Calculated properties

Q: What does PBEsol give for a free-standing 2D crystal of Sn₂Ti₂S₇Se (+3.2% uniaxial strain along the shortest lattice vector)?
A: The in-plane transverse strain is -1.068 %.

Task: estimate the LDA result for MoWSSe₃ [Cm, no. 8].
Answer: V/N 18.8 Å³/atom

Task: estimate the PBE+U result for Ba5Ni4NO13 [Pm].
Answer: formation enthalpy -1.92 eV/atom

Task: estimate the MEAM (force field) result for hcp iridium.
Answer: modulus of rigidity (Hill average) 222.1 GPa, Young's modulus (Voigt–Reuss–Hill average) 555.4 GPa and structural energy difference ΔE relative to the fcc phase 39.87 meV atom⁻¹
Experiment gives Ir (fcc, Fm-3m) a shear modulus of 210 GPa (293 K) and a Young's modulus of 530 GPa (298 K, annealed).

Task: estimate the TPSS result for Sn₈AgPd [C222, no. 21].
Answer: density of electronic states g(E) within roughly 0.2 eV on either side of the Fermi level 0.446 states/eV per atom

Q: What does LDA give for SnCuAg₂ [Pm, no. 6] (uniaxially strained by +1.2% along [010])?
A: The calculated electronic band gap is 0.00 eV.

Q: What does PBEsol give for SnCO₄ [Cc, no. 9] ((001)-plane biaxial strain: +2%, cell clamped out of plane)?
A: The strain energy is 2.764 meV atom⁻¹ and the avg. in-plane stress (+ = tension) is 2.278 GPa.

Task: estimate the GFN1-xTB (tight binding) result for ordered Ge₀.₂Si₀.₈C [I4̄m2, no. 119].
Answer: average electron effective mass 0.42 m0

Q: What does PBEsol give for MoW₂Ta₂N₅ [P3m1, no. 156] ((0001) in-plane biaxial strain of +0.8%) (remark: doubtful: the k-mesh, or the interpolation on it, may be too coarse)?
A: The density of electronic states g(E) within roughly 0.2 eV on either side of the Fermi level is 0.394 states/eV per atom.

Task: estimate the PBE result for MoAg [Cmmm] (-1.6% biaxial strain in the (100) plane) (remark: doubtful).
Answer: strain energy 1.422 meV atom⁻¹

Q: What does r²SCAN+rVV10 give for 2H delafossite CuYO₂ (at a pressure of 6 GPa)?
A: The average electron effective mass is 0.78 m0.

Q: What does PBEsol give for ordered In₀.₇₅Al₀.₂₅N [P3m1, no. 156] (remark: doubtful: the gap is so narrow that the bands may be inverted)?
A: The average electron effective mass is 0.05 m0.

Task: estimate the PBE result for chalcopyrite CuAlS2 [I-42d] (-1% uniaxial strain along [100]).
Answer: direction-averaged hole mass m_h (harmonic mean) 0.727 m0, strain energy 0.379 meV atom⁻¹ and applied uniaxial stress (σ > 0 for tension) -0.603 GPa
In the lab, unstrained CuAlS2 (I-42d) shows a hole mass of 1.1 m_e (single crystal, heavy holes, topmost valence band V1, from exciton translation mass 1.0-1.3, exciton reflectivity analysis).

Q: What does PBEsol give for copper(I) chromite [C2/m, no. 12] ((001)-plane biaxial strain: +1%, cell clamped out of plane)?
A: The net magnetization is 0.00 μB per atom.

Task: estimate the PBEsol result for w-boron nitride.
Answer: ρ 3.502 g/cm3, mean NN distance 1.560 Å, a-axis lattice constant 2.542 Å, unit cell dimension c 4.205 Å and average B-site bond length (4 nearest neighbors) 1.563 Å
In the lab, BN (P63mc) shows a density of 3.48 g/cm³ (wurtzite, 300 K) and a = 2.55, c = 4.213 Å (w-BN, 298 K, X-ray structural analysis).

Task: estimate the r2SCAN result for GeSb₂S₂Te₂ [Cm, no. 8] (at a pressure of 0.5 GPa).
Answer: a-axis lattice constant 13.28 Å, unit-cell edge length b 5.831 Å, unit cell dimension c 11.89 Å, ρ 5.037 g/cm3, mean NN distance 2.557 Å and minimum first-shell coordination distance d_min of S 2.329 Å

Task: estimate the r2SCAN result for PbGa₂CaO₆ [R3̄, no. 148] (at a pressure of 3 GPa).
Answer: calculated electronic band gap 2.78 eV

Task: estimate the PBEsol result for AuAg2Sn3 [Fmm2] (-2% uniaxial strain along [100]).
Answer: a-axis lattice constant 5.434 Å, unit-cell edge length b 9.667 Å, unit cell dimension c 9.617 Å, ρ 10.11 g/cm3, mean NN distance 2.824 Å and minimum first-shell coordination distance d_min of Au 2.860 Å

Q: What does rSCAN give for Ta2VC3 [C2/c] (+3.38% shear strain between [100] and [010])?
A: The density of electronic states g(E) within roughly 0.4 eV on either side of the Fermi level is 0.418 states/eV per atom.

Task: estimate the PET-OMAD-S (machine-learned potential) result for layered LiCoO2 [R-3m] (+0.5% uniaxial strain along [0001]).
Answer: V/N 7.9 Å³/atom
Measurements on unstrained LiCoO2 (R-3m) find a volume of 8.04 Å³/atom (298 K, diffraction).

Q: What does PBEsol give for CaGa2As2 [P21/c]?
A: The average Ca-site bond length (8 nearest neighbors) is 3.135 Å.

Task: estimate the PBE+D3(BJ) result for ordered In₀.₅Ga₀.₅S [P6̄m2, no. 187].
Answer: average electron effective mass 0.17 m0

Q: What does PBEsol give for a free-standing 2D crystal of PtSnTe₄ (under an in-plane biaxial strain of +1.2%)?
A: The work function is 4.82 eV.

Q: What does PET-OMat-S (machine-learned potential) give for VNb₂TaN₄ [R3m, no. 160]?
A: The bulk modulus B_0 is 255 GPa.

Q: What does revPBE+D3(BJ) give for a free-standing 2D crystal of Bi₃SbTe₆ (-2.4% uniaxial strain along the shortest lattice vector)?
A: The valence band maximum below the vacuum level is 4.98 eV.

Q: What does r2SCAN give for Ti3Co3Ge2Si [P-6] (+2.4% uniaxial strain along [1-100])?
A: The V/N is 13.4 Å³/atom.

Q: What does PBEsol give for CoFeB [Fmmm, no. 69] ((100) in-plane biaxial strain of -0.8%)?
A: The a-axis lattice constant is 4.157 Å, the unit-cell edge length b is 6.884 Å, the unit cell dimension c is 7.078 Å, the ρ is 8.236 g/cm3, the mean NN distance is 2.103 Å and the minimum first-shell coordination distance d_min of Co is 2.098 Å.

Q: What does PET-OMAD-S (machine-learned potential) give for Zn4SnGeSi2N8 [P1]?
A: The formation enthalpy is -0.54 eV/atom.

Q: What does PBEsol give for MnP-type nickel monogermanide?
A: The a-axis lattice constant is 5.321 Å, the unit-cell edge length b is 3.433 Å, the unit cell dimension c is 5.739 Å, the ρ is 8.321 g/cm3 and the mean NN distance is 2.322 Å.
In experiments on NiGe (Pnma), a = 5.381, b = 3.428, c = 5.811 Å (on the paper's own axes).

Q: What does r²SCAN+D3(BJ) give for Zn₂CuO₃ [P6₃mc, no. 186] (remark: doubtful: it includes the strain energy of another functional's geometry)?
A: The formation enthalpy is -1.24 eV/atom.

Q: What does PBE give for TiCd₂GeO₆ [R3, no. 146]?
A: The a-axis lattice constant is 5.259 Å, the unit cell dimension c is 15.10 Å, the ρ is 6.078 g/cm3, the mean NN distance is 1.976 Å, the minimum first-shell coordination distance d_min of Ti is 1.924 Å and the first-shell Ti bond distance (max.) is 2.067 Å.

Q: What does PBE give for NiRu [Pm-3m] (at 1.5 GPa)?
A: The calculated electronic band gap is 0.00 eV.